With rev-vdW-DF2, we obtain for ordered In1.5Al0.5Se3 [R3] (+1.5% biaxial strain in (0001), no Poisson relaxation) a DOS near EF (about ±0.2 eV) of 0.144 states/eV per atom.
Calculations on YRb3Br6 [R-3] with PET-MAD-S 1.6 (machine-learned potential) (remark: without LO-TO splitting) yield a maximum zone-center phonon frequency (no LO-TO splitting) of 179 1/cm.
Calculations on AlB2-type chromium diboride (ε_biax = +1.5% in the (11-20) plane) with GGA-PBEsol yield an average volume per atom of 8 Å3/atom. Measurements on unstrained CrB2 (P6/mmm) find a volume of 7.82 Å³/atom (diffraction).
Calculations on ordered GaAlTe2.5Se0.5 [P1] with r²SCAN yield a reciprocal of the direction-averaged inverse hole effective mass of 0.486 m_0, a maximum zone-centre vibrational frequency of the computational cell of 381.1 1/cm and a mixing energy relative to GaAlSe3 and GaAlTe3 in the Cc structure of 2.832 meV atom⁻¹.